rhombohedral Fe₃AuSi₆ (space group R-3m) was studied in DFT-PBE, where its a-axis lattice constant equals 3.670 Å and its c lattice constant equals 35.70 Å. Within DFT-PBE, Zr3Ta3C4 (space group P3m1) (remark: doubtful: it includes the strain energy of another functional's geometry) is found to have a ΔEf of -0.55 eV per atom. Within PBE+D3(BJ), alpha-Bi₂SeO₅ is found to have a largest Se–ligand distance in the first coordination shell of 1.748 Å. tetragonal Si₂GeSn (space group P-4m2) (-1% biaxial strain in the (110) plane) was studied in DFT-r2SCAN, where its lowest optical phonon frequency at Γ (imaginary shown as negative) equals 84.75 cm^-1. monoclinic Si₂GeO₆ (space group C2) was studied in DFT-PBEsol, where its ΔEf equals -2.48 eV per atom. orthorhombic Ag₅CuSn₂ (space group Pmm2) (-3% biaxial strain in the (010) plane) was studied in DFT-r2SCAN, where its average DOS within approximately ±0.2 eV of the Fermi level equals 0.261 states/eV per atom. Within PET-OMat-S (machine-learned potential), monoclinic TaMo₃CN (space group Cm) is found to have a volume per atom of 12.6 Å^3/atom. monoclinic ZnCd₃S₄ (space group Cm) (+3% uniaxial strain along [001]) was studied in DFT-PBEsol, where its largest S–ligand distance in the first coordination shell equals 2.566 Å and its mean lateral strain ε_lat equals -1.044 %. Within DFT-PBEsol, wurtzite CdSe (+3% uniaxial strain along [0001], other dimensions held) is found to have an elastic strain energy of 6.049 meV/atom and a uniaxial stress (tension positive) of 2.437 GPa. tetragonal SrRuO₃ (space group I4/mcm) (+2.4% uniaxial strain along [100]) was studied in DFT-r2SCAN, where its volume per atom equals 12.3 Å^3/atom. In the lab, unstrained SrRuO3 (Pnma) shows a volume of 12.08 Å³/atom (diffraction). rhombohedral Ga₂TeSe (space group R3m) was studied in DFT (LDA), where its calculated min. direct gap equals 0.195 eV. Measurements on GaTe0.5Se0.5 (alloy, monoclinic, C2/m) find a band gap of 1.8 eV (nanostructure, photoluminescence). Within DFT-PBE, orthorhombic CaMgHfGe₂ (space group Cmmm) (-1% biaxial strain in the (001) plane) is found to have a calculated bandgap energy of 0.00 eV. Within DFT-PBE, MnPtAgPb (space group P-43m) (remark: doubtful: it includes the strain energy of another functional's geometry) is found to have a ΔEf of 0.11 eV per atom. Within SevenNet-l3i5 (machine-learned potential), trigonal PbSrSb₄O₁₂ (space group P-31m) is found to have an elastic modulus C44 of 34.71 GPa. Within DFT (LDA), monoclinic Mg₃ZnS₄ (space group C2/m) (+2.4% biaxial strain in the (010) plane) is found to have an electron effective mass of 0.31 m0. Within DFT (LDA), a freestanding sheet of Sc₃SbSe₆ is found to have a calculated bandgap energy of 0.98 eV.